r2SCAN run on Zn2PdNb (#123) finished: interband ε2 at 0.5 eV = 38, interband ε2 at 0.75 eV = 43, interband ε2 at 1 eV = 41, interband ε2 at 1.25 eV = 38, interband ε2 at 1.5 eV = 22, interband ε2 at 2 eV = 11
r2SCAN+U run on BiMnO5As (#2) finished: C24 = 7.5 GPa, C25 = 4.1 GPa, C26 = -30.1 GPa, C34 = -0.1 GPa, C35 = 13.1 GPa, C36 = 12.1 GPa
r2SCAN run on Ga4InPd3Ba2 (#115) finished: unsigned quadrupole coupling constant (QCC) of In = 112 MHz, highest NQR transition frequency for In = 18.6 MHz
r2SCAN+rVV10 run on BaPtSb2 (Cmcm) finished: ħω_p = 3.84 eV, Fermi velocity vF (rms) = 7.27 ×10⁵ m/s, ρ·λ = 25.1 ×10⁻¹⁶ Ω m², plasma frequency along the direction where it is lowest = 2.27 eV, maximum plasma energy ħω_p = 4.63 eV, best-axis ρλ = 17.8 ×10⁻¹⁶ Ω m²
r2SCAN+U run on Cr2Eu2O7 (#12) finished: Eu 5d PDOS at EF (states/eV/Eu atom) = 0.081, Eu 4f PDOS at EF (states/eV/Eu atom) = 2.77, Cr 3d PDOS at EF (states/eV/Cr atom) = 0.78, O 2p PDOS at EF (states/eV/O atom) = 0.25
r2SCAN run on AuScSi (#189) finished: ΔEf = -0.80 eV per atom
r2SCAN+U run on Ca2MnO4 (Pbam) finished: magnetic moment = 0.00 μB per atom
r2SCAN run on Au5Cu4Pt (#123) finished: average Bader volume per Pt atom = 16.8 Å^3, average Bader volume per Cu atom = 10.9 Å^3, average Bader volume per Au atom = 17.7 Å^3
r2SCAN run on Fe7Ir (Im-3m) finished: mean atomic volume = 12.2 Å3/atom
r2SCAN+rVV10 shifted to the HSE06 gap run on ErHoCBr2 (#156) finished: static refractive index n(0) = 2.61, electronic dielectric constant = 6.83, optical constant n at 589 nm = 2.52, birefringence in the long-wavelength limit = 0.313, birefringence at 589 nm = 0.092, energy at which direct absorption first reaches 1 per micrometre = 1.63 eV
r2SCAN+rVV10 run on KSrTbBr6 (P-31c) finished: electron density-of-states effective mass = 6.4 m₀, NC (300 K) = 4.1e+20 cm^-3, energy distance from the lowest conduction band to the next = 0.00 eV, hole effective mass mh* = 3.1 m₀, effective hole mass for density of states calculations = 5.0 m₀, effective DOS Nv (T = 300 K) = 2.8e+20 cm^-3
r2SCAN run on ScPd2Au2 (C2/m) finished: Sc 3d PDOS at EF (states/eV/Sc atom) = 0.75, Pd 4d PDOS at EF (states/eV/Pd atom) = 0.24, Au 5d PDOS at EF (states/eV/Au atom) = 0.085
HSE06 run on Tl3Rb2Br5 (#12) finished: calculated Eg = 3.36 eV
r2SCAN run on Mg17MnAl11 (Cm) finished: mean net atomic charge of Mg from Bader analysis = 1.37 e, mean net atomic charge of Mn from Bader analysis = -2.47 e, mean net atomic charge of Al from Bader analysis = -1.89 e
r2SCAN run on FeV3As4 (#6) finished: electric field gradient (EFG) Vzz at iron nuclei = 5.65 ×10²¹ V/m², EFG asymmetry (Fe) = 0.51
r2SCAN run on Be9Mo2Hf (#166) finished: ΔEf = -0.31 eV per atom
r2SCAN+rVV10 shifted to the HSE06 gap run on palladium thiophosphate (#164) finished: ordinary refractive index at 589 nm = 2.69, refractive index nc at 589 nm = 2.91
r2SCAN run on Pd6TaTi (#123) finished: shortest Pd–Pd distance = 2.76 Å, Ta–Pd nearest-neighbor distance = 2.76 Å, Ti–Pd nearest-neighbor distance = 2.78 Å
HSE06 run on Ta2Se3S (#2) finished: calculated Eg = 0.00 eV
r2SCAN+rVV10 run on Al2SiTe (#122) finished: calculated Eg = 1.23 eV
r2SCAN run on Sr3SbBO3 (#194) finished: bandgap pressure coefficient αP = 27.8 meV/GPa, calculated volume deformation potential of the band gap aV = -1.56 eV, calculated slope of the minimum direct gap vs. ln(V/V0) = -0.80 eV, bulk modulus under hydrostatic loading = 56.1 GPa
r2SCAN+U run on strontium hexahydroxocuprate(II) (#14) finished: mean atomic volume = 9.5 Å3/atom; vs observed: volume 9.61 Å³/atom (296 K, diffraction)
HSE06 run on FeB3F12 (#176) finished: highest Fe on-site moment magnitude within atom-centered spheres = 4.21 Bohr magnetons
HSE06 run on C24H28O11S2 (C2) finished: calculated Eg = 5.13 eV
r2SCAN run on EuAl2O7B2 (#155) finished: magnetic moment = 0.58 μB per atom
r2SCAN run on stannic sulfate (#14) finished: G-modulus = 29.5 GPa, Young's modulus E = 74.5 GPa, Poisson's ratio = 0.26, density ρ = 3.55 g/cm3, bulk modulus under hydrostatic loading = 52.4 GPa, universal anisotropy factor AU = 3.4
r2SCAN run on Sr2CN2BrCl (#8) finished: hole effective mass at 3 degrees from the crystallographic a direction = 1.2 m₀, hole effective mass along [010] = 6.7 m₀, hole mass 3° off the ab-plane normal = 24 m₀
r2SCAN run on Zr3Co2Ru (P4/mmm) finished: absorptive part ε2 of the interband dielectric function averaged from 800 to 2500 nm = 23
r2SCAN run on Zn2Rh2Ca (#127) finished: Rh–Zn nearest-neighbor distance = 2.61 Å, Ca–Zn nearest-neighbor distance = 2.86 Å
r2SCAN run on AlAu14Mn (#123) finished: Mn-projected spin moment magnitude from a calculation with spin-orbit coupling = 4.35 Bohr magnetons
r2SCAN+U run on Cr2MnZnO6 (#146) finished: electric field gradient (EFG) Vzz at zinc nuclei = 4.21 ×10²¹ V/m², EFG asymmetry (Zn) = 0.00, unsigned quadrupole coupling constant (QCC) of Zn = 12.4 MHz, highest NQR transition frequency for Zn = 3.72 MHz, electric field gradient (EFG) Vzz at manganese nuclei = 0.53 ×10²¹ V/m², EFG asymmetry (Mn) = 0.00
r2SCAN run on SrHgPb (P63mc) finished: electric field gradient (EFG) Vzz at strontium nuclei = 0.91 ×10²¹ V/m², EFG asymmetry (Sr) = 0.00, unsigned quadrupole coupling constant (QCC) of Sr = 6.73 MHz, highest NQR transition frequency for Sr = 1.12 MHz, electric field gradient (EFG) Vzz at lead nuclei = 2.53 ×10²¹ V/m², EFG asymmetry (Pb) = 0.00